Simulation summary

## orthorhombic LaSF (Pnma, orthorhombic)
rMS-RPBEl results
computed largest Eg near the Fermi energy: 3.445 eV
computed energy gap between occupied and unoccupied states: 3.445 eV
experiment: LaSF (P4/nmm): band gap = 2.71 eV (powder, diffuse reflectance)